compound & space group & functional & remark & result & experiment \\
\hline
ZrRuCl$_{8}$ & P$\bar{1}$ & r2SCAN+rVV10 & - & maximum on-site magnetic moment 1.11 Bohr magnetons; magnetic polarization J 0.00 T; magnetic energy difference ΔE = E$_{other}$ − E$_{FM}$ (lowest-energy other order) -1 meV per magnetic atom & - \\
LiFe$_{2}$OF$_{5}$ & Cm & PBE+U & - & maximum on-site magnetic moment 3.77 Bohr magnetons; magnetic polarization J 0.00 T; magnetic energy difference ΔE = E$_{other}$ − E$_{FM}$ (lowest-energy other order) -231 meV per magnetic atom & - \\
GaCrV2O6 & P1 & r2SCAN+U & - & maximum on-site magnetic moment 2.41 Bohr magnetons; magnetic polarization J 0.00 T; magnetic energy difference ΔE = E$_{other}$ − E$_{FM}$ (lowest-energy other order) -14.4 meV per magnetic atom & - \\
Cs$_{4}$CaNi$_{3}$F$_{12}$ & R$\bar{3}$m & r2SCAN+U & the magnetic order is undecided & maximum on-site magnetic moment 1.75 Bohr magnetons; magnetic polarization J 0.21 T; magnetic energy difference ΔE = E$_{other}$ − E$_{FM}$ (lowest-energy other order) 0.0 meV per magnetic atom & - \\
defect chalcopyrite manganese selenogallate & - & r2SCAN meta-GGA & - & maximum on-site magnetic moment 4.30 Bohr magnetons; magnetic polarization J 0.00 T & ordered moment = 4.8 μB (for Mn, neutron powder diffraction at 4.2 and 3 K) \\
UNiGa$_{2}$ & Cmcm & r2SCAN meta-GGA & - & maximum on-site magnetic moment 2.24 Bohr magnetons; magnetic polarization J 0.00 T; spin polarization ratio at the Fermi energy (absolute value) 0.0 %; magnetic energy difference ΔE = E$_{other}$ − E$_{FM}$ (lowest-energy other order) -19.3 meV per magnetic atom & - \\
Ca$_{2}$FeO$_{4}$ & Pnma & r2SCAN+U & - & maximum on-site magnetic moment 3.15 Bohr magnetons; magnetic polarization J 0.46 T; magnetic energy difference ΔE = E$_{other}$ − E$_{FM}$ (lowest-energy other order) 4 meV per magnetic atom & - \\
TlNiF$_{6}$ & P$\bar{1}$ & r2SCAN+U & the magnetic order is undecided & maximum on-site magnetic moment 0.94 Bohr magnetons; magnetic polarization J 0.11 T; magnetic energy difference ΔE = E$_{other}$ − E$_{FM}$ (lowest-energy other order) 0.0 meV per magnetic atom & - \\